Computed values

Nb3GaN (space group Cmcm) by r2SCAN -> volume 14.5 Å³ per atom
Nb14PtSn (space group Cmmm, orthorhombic) by r2SCAN -> volume 18.0 Å³ per atom
Li2Mg[B6O7(OH)6]2·2H2O (space group P-1, triclinic) by r²SCAN+rVV10 -> volume 8.5 Å³ per atom
Cs2K4Cu2O5 (space group C2/m) by r2SCAN -> volume 20.6 Å³ per atom
V2IrPt8 (space group C2/m, monoclinic) by r2SCAN -> volume 14.8 Å³ per atom
Ni3Rh2Pt4 (space group C2/m, monoclinic) by r2SCAN -> volume 13.6 Å³ per atom
LaScB12 (space group P4/mmm, tetragonal) by r2SCAN -> volume 9.9 Å³ per atom
Rb2PdI6 (space group Fm-3m) by r²SCAN+rVV10 -> volume 38.3 Å³ per atom; vs expt.: volume = 38.87 Å³/atom (diffraction)
Sn3I4Br2 (space group P-3m1) by r²SCAN+rVV10 -> volume 38.5 Å³ per atom
KHg2InSe4 (space group I222, orthorhombic) by r²SCAN+rVV10 -> volume 30.1 Å³ per atom
Na2BiAuCl6 (space group P1, triclinic) by r²SCAN+rVV10 -> volume 26.5 Å³ per atom
Ca2Rh2In (space group C2/c, monoclinic) by r2SCAN -> volume 22.2 Å³ per atom
C7H9ClO3 (space group P21, monoclinic) by r²SCAN+rVV10 -> volume 9.5 Å³ per atom
CaPd3Ge (space group P4mm) by r2SCAN -> volume 18.5 Å³ per atom
CsHICl (space group Pm, monoclinic) by r²SCAN+rVV10 -> volume 38.9 Å³ per atom
Fe2Pd3Pt2 (space group Cmmm) by r2SCAN -> volume 14.6 Å³ per atom